First-principles data

Task: estimate the PET-OMat-S+D3(BJ) (machine-learned potential) result for N8Si3Ti3 (R-3m, no. 166).
Answer: c44 73.57 GPa, Hill-averaged Poisson ratio 0.324, polycrystalline P-wave velocity 9.519 km s⁻¹, vt (polycrystal) 4.856 km s⁻¹ and elastic Debye temperature θD 762.3 K

Q: What does rVV10 give for TaTe4W (P-6m2, no. 187)?
A: The D_calc is 8.827 g/cm3, the average nearest-neighbor distance ⟨dNN⟩ is 2.802 angstrom, the lattice constant a is 3.666 angstrom, the c-axis length is 14.15 angstrom and the mean bond length between the Te site and its 3 nearest neighbours is 2.802 angstrom.

Q: What does GGA-PBE give for Heusler Cu2InLu (under an applied pressure of 10 GPa)?
A: The average volume per atom is 16.2 Å3/atom.
Measurements on Cu2InLu (Fm-3m) at ambient pressure find a volume of 17.24 Å³/atom (diffraction).

Task: estimate the GGA-PBEsol result for CoFeLi2O4 (I-4m2, no. 119).
Answer: average volume per atom 8.0 Å3/atom

Task: estimate the GGA-PBEsol result for CoNi2Pt (R-3m, no. 166).
Answer: D_calc 12.97 g/cm3, average nearest-neighbor distance ⟨dNN⟩ 2.468 angstrom, lattice constant a 2.591 angstrom, c-axis length 24.54 angstrom and mean bond length between the Co site and its 12 nearest neighbours 2.509 angstrom

Q: What does SevenNet-0 (machine-learned potential) give for Fe2Co3Pt7Ni2 (P4mm)?
A: The ΔEf is -0.08 eV atom⁻¹.

Task: estimate the GGA-PBE result for BiCaFeO6Pb (F-43m, no. 216).
Answer: D_calc 7.337 g/cm3, average nearest-neighbor distance ⟨dNN⟩ 2.123 angstrom, lattice constant a 8.196 angstrom and mean bond length between the Bi site and its 6 nearest neighbours 2.210 angstrom

Task: estimate the LDA result for S2Se4Sn3 (C2/m, no. 12) (ordering with C2/m symmetry, 56% of pairs unlike) (remark: doubtful: it includes the strain energy of another functional's geometry).
Answer: ΔEf -0.39 eV atom⁻¹

Task: estimate the PET-MAD-S 1.6 (machine-learned potential) result for Ba2Hf2P3F3 (P-6m2).
Answer: c44 6.70 GPa

Task: estimate the HSE06 result for brookite TiO2 (Pbca) (-1.5% biaxial strain in the (100) plane).
Answer: computed lowest direct bandgap 3.763 eV
When unstrained TiO2 (brookite, Pbca) is measured, the band gap is 3.2 eV (direct).

Q: What does GGA-PBE give for GeO8SiW2 (Cmm2, no. 35)?
A: The average volume per atom is 10.2 Å3/atom.

Q: What does GGA-PBEsol give for Ge2SiSn (P3m1, no. 156) (biaxially strained by +1.5% in the (0001) plane)?
A: The average volume per atom is 25.3 Å3/atom.

Task: estimate the rev-vdW-DF2 result for ReSe4Sn (P3m1, no. 156) (under an applied pressure of 0.5 GPa).
Answer: net magnetization 0.14 μB/atom

Task: estimate the PW91 result for CdMgO4Pb2 (Pm, no. 6).
Answer: average electron effective mass 0.60 m_e

Task: estimate the GGA-PBEsol result for BaSrTi2O6 (Pmm2).
Answer: b lattice parameter 7.860 angstrom

Q: What does r²SCAN give for GaO3Sc (Cm, no. 8)?
A: The computed band gap Eg is 3.48 eV.